Simulation summary

| Crystal | Symmetry | System | Method | Remark | Result | measured |
|---|---|---|---|---|---|---|
| delafossite CuInO2 | R-3m | - | r²SCAN+rVV10 | - | calculated Eg 0.69 eV | - |
| ZnTe | P6422 | -2.4% uniaxial strain along [1-100] | bond-order (force field) | doubtful: it relaxed to a cell whose proportions differ from the given one's by over 8% | atomic volume 24.4 Å^3/atom | unstrained ZnTe (F-43m): volume = 28.22 Å³/atom (diffraction) |
| monoclinic barium molybdenum oxide (Ba3MoO6) | C2/m | biaxial ε∥ = +1.5%, (001) plane | DFT-r2SCAN | - | total (electronic + ionic) dielectric constant 45.5 | - |
| CoNi3Mn2 | P3m1 | - | PBEsol+DMFT | - | largest persistent d-electron local moment in the paramagnet 2.857 μB; highest instantaneous on-site magnetic moment of the d electrons 3.224 μB | - |
| Ba2LaZrO6 | C2/m | -1.6% uniaxial strain along [010] | MACE-MPA-0 (machine-learned potential) | - | strain energy Es 1.406 meV atom⁻¹; tension-positive uniaxial stress -1.617 GPa | - |
| trigonal Ca2Au3 intermetallic | P-3m1 | - | MS1 | - | calculated Eg 0.00 eV | - |
| rhombohedral LaPdAg2 intermetallic | R3m | - | SevenNet-l3i5 (machine-learned potential) | - | bulk modulus K 76 GPa | - |
| monoclinic F4SeTe3Y4 | Cm | - | DFT-PBEsol | - | atomic volume 22.9 Å^3/atom | - |
| Ag2HgGeS2Te2 | Fmm2 | - | DFT-r2SCAN | - | lattice parameter a 8.446 angstrom; unit-cell parameter b 8.780 angstrom; unit-cell parameter c 11.95 angstrom; crystal density 6.060 g/cm3; mean nearest-neighbour (NN) spacing 2.468 angstrom | - |
| hexagonal magnesium silver boride (MgAg3B) | P6_3/mmc | - | optB86b-vdW | - | ΔHf 0.24 eV atom⁻¹ | - |
| tetragonal Ti4Fe intermetallic | I4/m | - | r²SCAN-L | - | atomic volume 15.3 Å^3/atom | - |
| hexagonal Fe3Sn2Pb intermetallic | P-6m2 | - | r²SCAN+rVV10 | - | atomic volume 18.9 Å^3/atom | - |
| monoclinic Br3ClCsInRb2 | Pm | biaxial ε∥ = +0.8%, (001) plane | sX-LDA | - | calculated smallest direct gap 3.721 eV | - |
| tetragonal AsBiGa2 | I-42d | - | DFT-HSE06 | - | calculated Eg 0.00 eV | - |
| Ba2SbO6 | Fm-3m | - | DFT-PBEsol | without LO-TO splitting | highest Γ-point phonon frequency 607 cm⁻¹ | - |
| CoCu2 | C2/m | - | PET-OMat-S (machine-learned potential) | - | minimum optical phonon frequency ω_min at the Γ point (imaginary modes negative) 141.8 cm⁻¹ | - |
| orthorhombic W2Ru5Ir intermetallic | Amm2 | - | PET-OMAD-S (machine-learned potential) | without LO-TO splitting | highest Γ-point phonon frequency 257 cm⁻¹ | - |
| rhombohedral sodium nickel oxide (Na2NiO2) | R-3m | - | DFT-PBEsol | - | density of states N(E) averaged over approximately EF ± 0.2 eV 0.434 states/eV per atom; degree of spin polarisation around EF 75.90 %; Hill-averaged shear modulus GH 8.75 GPa; Young's modulus E in the Hill approximation 24.43 GPa; C11 94.00 GPa; C12 61.20 GPa | - |
| Hf2TiSiC4 | P3m1 | at 8 GPa | DFT-r2SCAN | - | atomic volume 13.2 Å^3/atom | - |
| orthorhombic calcium oxide (CaO2) | Immm | biaxial ε∥ = -1.5%, (100) plane | PET-OMat-S (machine-learned potential) | - | atomic volume 12.9 Å^3/atom | - |
| cinnabar-type HgSe | P3_221 | - | DFT-r2SCAN | - | calculated Eg 1.34 eV | HgSe (F-43m): band gap = 0.0 eV (zero-gap material) |
| trigonal AsBiO6Sr | P312 | - | DFT-r2SCAN | - | minimum optical phonon frequency ω_min at the Γ point (imaginary modes negative) 110.6 cm⁻¹; relative permittivity εr (electronic contribution, averaged over directions) 3.820; directionally averaged long-wavelength refractive index 1.954; birefringence (ne − no) -0.320 | - |
| rhombohedral BaNiSn2 intermetallic | R-3m | - | DFT-PBEsol | - | C13 39.07 GPa; C33 72.82 GPa; C44 39.32 GPa; ħω_p (directional average) 4.066 eV; intraband plasma frequency ωp (E ∥ ab) 4.524 eV; ωp ∥ c 2.942 eV | - |
| HfZrZnGa | I-4m2 | - | DFT-HSE06 | without LO-TO splitting | highest Γ-point phonon frequency 203 cm⁻¹ | - |